Task: estimate the SG4 result for Ba2CaCu2Tl2O8 (I4/mmm) (at 16 GPa).
Answer: mean atomic volume 12.8 Å³ per atom
Measurements on Ba2CaCu2Tl2O8 (I4/mmm) at ambient pressure find a volume of 14.52 Å³/atom (diffraction).

Task: estimate the rVV10 result for Mo2W2S5Te3 (P3m1).
Answer: mean atomic volume 21.2 Å³ per atom

Q: What does PBEsol give for Zr4NO (I41md) (uniaxial strain ε = -2% along [001])?
A: The mean atomic volume is 15.5 Å³ per atom.

Q: What does HSE06+D3 give for C2H6N4Se2 (P21/c) (under 1.5 GPa pressure)?
A: The mean atomic volume is 10.6 Å³ per atom.

Q: What does r2SCAN give for orthorhombic perovskite bismuth indate (Pna21) (uniaxial strain ε = +0.8% along [010])?
A: The mean atomic volume is 14.2 Å³ per atom.
Experimentally, unstrained BiInO3 (Pna21) has a volume of 13.99 Å³/atom (diffraction).

Q: What does PBEsol give for RuAl5Cu2 (P-6m2)?
A: The mean atomic volume is 14.3 Å³ per atom.

Q: What does PET-OMAD-S (machine-learned potential) give for A15 trimolybdenum silicide (Pm-3n) (uniaxial strain ε = -4.5% along [001])?
A: The mean atomic volume is 14.0 Å³ per atom.
Experimentally, unstrained Mo3Si (Pm-3n) has a volume of 14.58 Å³/atom (diffraction).

Task: estimate the PBEsol result for Mg7Bi2 (P-31m).
Answer: mean atomic volume 24.3 Å³ per atom

Q: What does HSE06 give for Y2TiN3 (Cmmm)?
A: The mean atomic volume is 12.8 Å³ per atom.

Task: estimate the r2SCAN result for Ga6AsP5 (C222).
Answer: mean atomic volume 20.6 Å³ per atom

Q: What does PET-OMat-S (machine-learned potential) give for magnesium carbodiimide (R-3m) (uniaxial strain ε = -3% along [0001])?
A: The mean atomic volume is 11.1 Å³ per atom.

Q: What does PET-OMat-S (machine-learned potential) give for YbPt5 (P6/mmm)?
A: The mean atomic volume is 18.2 Å³ per atom.

Q: What does r2SCAN give for TiNi3SiGe (P-6m2)?
A: The mean atomic volume is 12.4 Å³ per atom.

Q: What does PBEsol give for Co8InSiAl6 (Fmmm) (spin-paired calculation)?
A: The mean atomic volume is 11.6 Å³ per atom.

Task: estimate the HSE06+D3(BJ) result for AlTeF (P-1).
Answer: mean atomic volume 21.5 Å³ per atom

Q: What does r2SCAN give for Rb3K2HgSb2 (R-3m)?
A: The mean atomic volume is 42.2 Å³ per atom.

Q: What does PBEsol give for CsCl-type strontium monoxide (under 5 GPa pressure)?
A: The mean atomic volume is 14.0 Å³ per atom.
In experiments on SrO (Fm-3m) at ambient pressure, the volume is 14.99 Å³/atom (diffraction).

Task: estimate the r2SCAN result for Pt5InGe (P4/mmm).
Answer: mean atomic volume 16.3 Å³ per atom

Q: What does r2SCAN give for BeZnSeTe (Pmm2) ((010) in-plane biaxial strain of -1%)?
A: The mean atomic volume is 22.3 Å³ per atom.

Task: estimate the PBEsol result for YRh2P2 (P4/nmm) (uniaxial strain ε = -1% along [001]).
Answer: mean atomic volume 15.6 Å³ per atom

Task: estimate the r2SCAN result for Co2HfSi2 (I4/mmm).
Answer: mean atomic volume 13.0 Å³ per atom

Task: estimate the PBEsol result for CsTlRuBr6 (I-4m2).
Answer: mean atomic volume 30.1 Å³ per atom

Q: What does r²SCAN+D4 give for C6Al2Cl10N2S4 (P-1)?
A: The mean atomic volume is 22.0 Å³ per atom.
As measured, C6Al2Cl10N2S4 (P-1) has a volume of 22.63 Å³/atom (293 K, diffraction).

Task: estimate the PBEsol result for Mn2Rh5Cu (I4/mmm) (remark: not the ground state).
Answer: mean atomic volume 13.0 Å³ per atom